DFT results

Calculations on orthorhombic ordered Hf2PtAl0.5Ga0.5 [Pmmm] (m/n superlattice, m = 1, n = 1) with PBEsol yield a volume of 18 Å³ per atom.

With r²SCAN+D3(BJ), we obtain for monoclinic stannic chloride [P2/c] a volume of 27 Å³ per atom.

With CHGNet 0.3.0 (machine-learned potential), we obtain for hcp palladium a volume of 15 Å³ per atom. In experiments on Pd (Fm-3m), the volume is 14.71 Å³/atom (diffraction).

With PBE, we obtain for monoclinic AlGaNP [Pc] (m/n superlattice, m = 2, n = 2) a volume of 16 Å³ per atom.

Calculations on rhombohedral ordered LiTa0.5Nb0.5O3 [R3] (m/n superlattice, m = 2, n = 2) with PET-OMat-S (machine-learned potential) yield a volume of 11 Å³ per atom.

Calculations on orthorhombic ordered Sr3Sn0.5Ge0.5O [Pmma] (m/n superlattice, m = 2, n = 2) with PBEsol yield a volume of 26 Å³ per atom.

Calculations on trigonal ordered LiBr0.5Cl0.5 [P-3m1] (m/n superlattice, m = 3, n = 3) with PET-MAD-S 1.6 (machine-learned potential) yield a volume of 19 Å³ per atom.

With r2SCAN, we obtain for CoNiSi4 [R-3m] a volume of 13 Å³ per atom.

Calculations on monoclinic Hf2NbNiSi4 [Pm] with PBE yield a volume of 16 Å³ per atom.

Calculations on trigonal ordered LiTa0.5Nb0.5NCl [P3m1] (m/n superlattice, m = 2, n = 2) with PBEsol yield a volume of 13 Å³ per atom.

Calculations on tetragonal Pd2CoNiSi4 [P4mm] (m/n superlattice, m = 1, n = 1) with PBEsol yield a volume of 13 Å³ per atom.

With PBEsol, we obtain for monoclinic ordered Ta0.5Nb0.5WGeSi3 [Pc] (m/n superlattice, m = 2, n = 2) a volume of 14 Å³ per atom.